First-principles data

CoInO5Te in P21/c / r2SCAN+U+rVV10 / volume 13.4 Å³ per atom
MnO4Tl3 in P63 / r2SCAN+U+rVV10 / largest atomic moment 1.55 μB / magnetisation 0.15 T / lead of parallel spins over the best other order 0.9 meV per magnetic atom
calcium fluoride in I41/amd / an optimally tuned hybrid / calculated band gap 12.45 eV [lab value: CaF2 (Fm-3m): band gap = 12.0 eV]
GdLaO2 in R-3m / DFT (r2SCAN) / net magnetic moment 0.00 μB per atom
Be23P14Si3 in Pm / DFT (r2SCAN) / net magnetic moment 0.00 μB per atom
vanadium phosphorus trisulfide in R-3 / r2SCAN+rVV10 / net magnetic moment 0.00 μB per atom
Cd3Ge5Mg2P10 in I-4 / hybrid DFT (HSE06) / density 3.94 g/cm³ / energy above competing phases 0 meV/atom
CsNa3S4Ti in P-43m / HSEsol / calculated least direct gap 4.02 eV / calculated band gap with spin-orbit coupling 3.77 eV / density 2.11 g/cm³ / energy above competing phases 14 meV/atom
FeB7 in Imm2 / DFT (r2SCAN) / formation energy 0.04 eV per atom
Ge6Nb in I222 / DFT (r2SCAN) / formation energy 0.01 eV per atom
ferric selenide in Imm2 / a test of r2SCAN's magnetic order (no splitting calculated) / mean altermagnetic splitting in HSE06 0.000 eV
Si2Y5 in P1 / DFT (r2SCAN) / volume 27.1 Å³ per atom
Li3Mn2N6YZr2 in P3m1 / DFT (r2SCAN) / largest atomic moment 3.56 μB / magnetisation 0.00 T / lead of parallel spins over the best other order -327 meV per magnetic atom
MnNi2 in Immm / r2SCAN+rVV10 / volume 11.2 Å³ per atom
Ce4Os3 in C2/m / DFT (r2SCAN) / density 12.13 g/cm³ / energy above competing phases 11 meV/atom / cohesive energy 5.98 eV/atom / states at Fermi level 1.24 per eV per atom
RuSbTc5 in P21/m, nonmagnetic calculation / DFT (r2SCAN) / volume 16.1 Å³ per atom
N3RhTi4 in P63/mmc / DFT (r2SCAN) / shear modulus 85.8 GPa
pentavanadium trisilicide in C2/m / DFT (r2SCAN) (remark: the magnetic order is undecided) / net magnetic moment 0.00 μB per atom
FeMn2V3 in P-3m1, double counting: fixed, bands: pbesol, kelvin: 600 / PBEsol+DMFT at 600 K with a fixed double counting, paramagnetic / paramagnet's gap by DMFT 0.0 eV / mass enhancement by DMFT 1.83 / electronic heat capacity coefficient γ by DMFT, per formula unit 41.9 mJ/(mol K²) / paramagnet's largest lasting local moment along one axis by DMFT 0.92 μB / largest instantaneous local moment along one axis by DMFT 2.00 μB
Ba3MoS6 in P-1 / DFT (r2SCAN) / volume 32.1 Å³ per atom
(10-11)-oriented hexagonal chromium disilicide surface, nonmagnetic calculation / DFT (r2SCAN) (remark: may be polar) / surface energy 2.34 J/m²
ClP2S12ScSiZr2 in P-1 / r2SCAN+rVV10 / formation energy -1.14 eV per atom
HfO12Sr4V3 in Im-3m / DFT (r2SCAN) / bulk modulus 189 GPa
manganese selenite in Pnma / r2SCAN+U / largest atomic moment 4.27 μB / magnetisation 0.00 T / lead of parallel spins over the best other order -14 meV per magnetic atom [lab value: ordered moment = 4.64 μB (for Mn, 2.6 K, neutron powder diffraction)]